{"compound": "W4MoN5", "space_group": "P-6m2", "system": "neutral Mo vacancy, 40-atom cell", "method": "TPSS", "density of states within about 0.4 eV of the Fermi level [states/eV per atom]": 0.458}
{"compound": "ZrSnS2Se2", "space_group": "#10", "system": "nanosheet, 2-layer-thick film", "method": "PBE+D3(BJ)", "work function [eV]": 6.10}
{"compound": "2H-lead iodide", "system": "nanosheet, 2-layer-thick film", "method": "PBE+D3(BJ)", "electron affinity [eV]": 3.81}
{"compound": "Cd2SeTe", "space_group": "P-4m2", "system": "neutral Se interstitial, under +2% of biaxial strain in the (001) plane, 32-atom cell, from the pure elements", "method": "PET-OMat-S (machine-learned potential)", "formation energy [eV]": 0.96}
{"compound": "LuF3", "space_group": "P-3m1", "system": "(10-10) surface, 16.5 Å film", "method": "HSE06@PBE", "electron affinity [eV]": 1.58}
{"compound": "HfNb2Zr3C3N3", "space_group": "P31m", "method": "GGA-PBE", "formation energy [eV/atom]": -1.10}
{"compound": "(10-10)-oriented hcp aluminum surface", "system": "film 7.4 angstroms in thickness", "method": "revPBE+D3(BJ)", "surface energy [J/m2]": 1.45, "experiment": "Al (Fm-3m): mean surface energy 0.98 J/m² (crystal-vapor)"}
{"compound": "Cs2SnBrI5", "space_group": "I4mm", "system": "neutral Sn vacancy, 36-atom cell", "method": "GGA-PBEsol", "calculated widest gap near the Fermi level [eV]": 0.611, "calculated gap between filled and empty levels [eV]": 0.611, "experiment": "Cs2SnBrI5 (alloy, Fm-3m): optical gap 1.38 eV (film, UV-vis-NIR absorption edge)"}
{"compound": "ordered Si0.5Ge0.25Sn0.25", "space_group": "#8", "method": "r²SCAN", "lattice constant a [Å]": 15.21, "lattice constant b [Å]": 4.053, "lattice constant c [Å]": 7.052, "density [g/cm³]": 4.269, "mean distance to the nearest neighbour [Å]": 2.432, "β of the conventional cell [°]": 117.6}
{"compound": "(11-20)-oriented WC-type niobium nitride surface", "system": "film 7.4 angstroms in thickness", "method": "PET-MAD-S 1.6 (machine-learned potential)", "surface energy [J/m2]": 3.31}
{"compound": "CdInGaO4", "space_group": "#74", "system": "neutral vacant O site (next to 1 Cd, 1 Ga and 2 In), 28 atoms per supercell, pure elements as reference", "method": "MACE-MPA-0 (machine-learned potential)", "formation energy [eV]": 3.92}
{"compound": "AlGaAsN", "space_group": "Pmm2", "method": "GGA-PBEsol", "volume [Å³/atom]": 16.0}
{"compound": "RhCo", "space_group": "P-6m2", "system": "(11-20) surface, 5.3 Å film", "method": "GGA-PBEsol", "remark": "doubtful: it includes the strain energy of another functional's geometry", "surface energy [J/m2]": 2.97}
{"compound": "CuPt-ordered GaAlAs2", "space_group": "R3m", "method": "PET-MAD-S 1.6 (machine-learned potential)", "formation energy [eV/atom]": -0.53}
{"compound": "TiV3O8", "space_group": "#71", "method": "GGA-PBE", "volume [Å³/atom]": 10.1}
{"compound": "HfTi3S7O", "space_group": "#38", "method": "GGA-PBE", "density [g/cm³]": 3.973, "mean distance to the nearest neighbour [Å]": 2.264, "lattice constant a [Å]": 6.869, "lattice constant b [Å]": 8.332, "lattice constant c [Å]": 8.216, "mean distance from O to its 3 nearest neighbours [Å]": 2.006}
{"compound": "WSeTe", "space_group": "#160", "system": "nanosheet, 2-layer-thick film", "method": "B3LYP", "remark": "doubtful", "electron affinity [eV]": 2.66}
{"compound": "ordered In0.5Al0.5Te", "space_group": "#187", "method": "MACE-MPA-0+D3(BJ) (machine-learned potential)", "formation energy [eV/atom]": -0.27}
{"compound": "Cd2ZnSTe2", "space_group": "#156", "system": "neutral Cd antisite on the Zn site, 24-atom simulation cell", "method": "GGA-PBEsol", "calculated widest gap near the Fermi level [eV]": 0.217, "calculated gap between filled and empty levels [eV]": 0.217}
{"compound": "ordered Sc0.5In0.5N", "space_group": "#2", "system": "neutral vacant N site (next to 4 In and 2 Sc), 24 atoms per supercell, pure elements as reference", "method": "PET-OMat-S (machine-learned potential)", "formation energy [eV]": 1.50}
{"compound": "(010)-oriented TiNbB2 surface", "space_group": "#38", "system": "film 4.9 angstroms in thickness", "method": "GGA-PBEsol", "density of states within about 0.2 eV of the Fermi level [states/eV per atom]": 0.971}
{"compound": "BaPbTi2O6", "space_group": "Pmm2", "method": "GGA-PBEsol", "remark": "doubtful: it relaxed to a cell whose proportions differ from the given one's by over 8%", "formation energy [eV/atom]": -2.81}
{"compound": "(110)-oriented magnesium oxide surface", "system": "film 10.5 angstroms in thickness", "method": "PET-OMAD-S (machine-learned potential)", "surface energy [J/m2]": 2.32, "experiment": "MgO (Fm-3m): mean surface energy 1 J/m² (298 K, in vacuum or inert gas)"}
{"compound": "(100)-oriented Cu2TlSe2 surface", "space_group": "#139", "system": "film 7.6 angstroms in thickness", "method": "GGA-PBEsol", "work function [eV]": 5.03}